{"formula": "Zr7O11N2", "sg": "P1, #1", "xc": "HSE06", "theoretical bandgap [eV]": 4.55}
{"formula": "LiTaO2", "sg": "P63/mmc", "xc": "an optimally tuned hybrid with spin-orbit coupling", "theoretical bandgap [eV]": 2.57}
{"formula": "SrZnSe2", "sg": "P-4m2", "xc": "HSE06", "theoretical bandgap [eV]": 2.08}
{"formula": "NaSnSbTe3", "sg": "P3m1, #156", "xc": "HSE06", "theoretical bandgap [eV]": 0.78}
{"formula": "Sr2ZnTeO6", "sg": "C2/m, #12", "xc": "HSE06", "theoretical bandgap [eV]": 3.51, "experimental value": "band gap 4.14 eV (powder, 298 K, diffuse reflectance)"}
{"formula": "ordered Bi2Te0.5S2.5", "sg": "C2/m, #12", "xc": "HSE06", "theoretical bandgap [eV]": 1.02}
{"formula": "Cu2SiTe3", "sg": "Cc, #9", "xc": "HSEsol", "theoretical bandgap [eV]": 0.98}
{"formula": "perovskite CaNbO3", "xc": "PBEsol", "theoretical bandgap [eV]": 0.00}
{"formula": "AlS", "sg": "R3m, #160", "xc": "HSE06", "theoretical bandgap [eV]": 2.65}
{"formula": "Sm5Pt2Te2", "sg": "Cmcm, #63", "xc": "r²SCAN", "remark": "4f levels left out", "theoretical bandgap [eV]": 0.00}
{"formula": "MgB4", "sg": "Pnma, #62", "xc": "GW (G₀W₀@r2SCAN)", "theoretical bandgap [eV]": 0.79}
{"formula": "Ta3N5", "sg": "Cmcm", "xc": "HSE06", "theoretical bandgap [eV]": 2.27}
{"formula": "RbSm2CuSe4", "sg": "Cmcm, #63", "xc": "HSE06", "remark": "4f levels left out", "theoretical bandgap [eV]": 1.70}
{"formula": "SnTaO3", "sg": "C2, #5", "xc": "r²SCAN", "remark": "without spin-orbit coupling", "theoretical bandgap [eV]": 0.00}
{"formula": "SrCa2(PO4)2", "sg": "R-3", "xc": "G0W0 with spin-orbit coupling", "theoretical bandgap [eV]": 8.88}
{"formula": "Ba2RhC2", "sg": "P-3m1, #164", "xc": "r²SCAN", "theoretical bandgap [eV]": 0.00}
{"formula": "double perovskite Ba2YSbO6", "sg": "Fm-3m, #225", "xc": "HSE06", "theoretical bandgap [eV]": 5.69}
{"formula": "stannite Cu2ZnSiTe4", "sg": "I-42m, #121", "xc": "HSE06", "theoretical bandgap [eV]": 1.12, "experimental value": "band gap 1.47 eV (stannite, 300 K, direct)"}
{"formula": "Ca6ZrSe8", "sg": "Fm-3m, #225", "xc": "HSE06", "theoretical bandgap [eV]": 2.54}
{"formula": "NiSc7Br12", "sg": "R-3, #148", "xc": "HSE06", "theoretical bandgap [eV]": 1.00}
{"formula": "SrP6N12H4", "sg": "Cmce, #64", "xc": "HSE06", "theoretical bandgap [eV]": 6.10}
{"formula": "BeAs2", "sg": "I4_122, #98", "xc": "HSE06", "theoretical bandgap [eV]": 1.61}
{"formula": "HT-clinoenstatite MgSiO3", "xc": "HSE06", "theoretical bandgap [eV]": 6.58, "experimental value": "MgSiO3 (enstatite, Pbca): band gap 8.8 eV (300 K, normal-incidence specular reflectance)"}
{"formula": "BaCuSi", "sg": "P2_13, #198", "xc": "rev-vdW-DF2", "theoretical bandgap [eV]": 0.00}
{"formula": "In4GeSe8", "sg": "R3m", "xc": "HSEsol", "theoretical bandgap [eV]": 0.10}
{"formula": "Cd2FeSbO6", "sg": "P21/c", "xc": "r²SCAN", "theoretical bandgap [eV]": 1.77}
{"formula": "Bi3SbO7", "sg": "P-1, #2", "xc": "HSE06", "theoretical bandgap [eV]": 3.53, "experimental value": "band gap 2.71 eV (powder, UV-vis diffuse reflectance)"}
{"formula": "SrTi2O5", "sg": "Pnma", "case": "start: r²SCAN", "xc": "GW (G₀W₀@r2SCAN)", "theoretical bandgap [eV]": 5.29}
{"formula": "BeP2", "sg": "C2/c, #15", "xc": "HSE06", "theoretical bandgap [eV]": 1.54}
{"formula": "anti-K2NiF4-type Ca4Bi2O", "xc": "HSE06", "theoretical bandgap [eV]": 1.42}
{"formula": "Hf3SnO8", "sg": "P2, #3", "xc": "G0W0 with spin-orbit coupling", "theoretical bandgap [eV]": 6.05}
{"formula": "In2Te", "sg": "P-3m1, #164", "xc": "HSE06+D3", "theoretical bandgap [eV]": 0.00}